Computed values

1. tetragonal Cu₂OSe (space group P4̄m2), F_O center, 12.5% F: LDA N(E) within ~0.4 eV of E_F 0.415 states/eV per atom
2. trigonal C₂SiTi (space group P3m1): PBEsol calculated widest DOS gap near the Fermi level E_F 0.700 eV, calculated E_gap (HOMO-LUMO) 0.700 eV
3. cubic Cr₂MnO₄ (space group F4̄3m), Sn_Cr center, 1 in 8: PBE (remark: doubtful: the moment doesn't fit the electron count, so bands are partly filled on this k-mesh) calculated widest DOS gap near the Fermi level E_F 0.870 eV, calculated E_gap (HOMO-LUMO) 0.000 eV; vs measured: undoped Cr2MnO4 (Fd-3m): band gap 2.5 eV (single crystal, 10 K, optical conductivity onset from reflectivity)
4. tetragonal NiPtSi₂ (space group P4mm): PBEsol N(E) within ~0.4 eV of E_F 0.283 states/eV per atom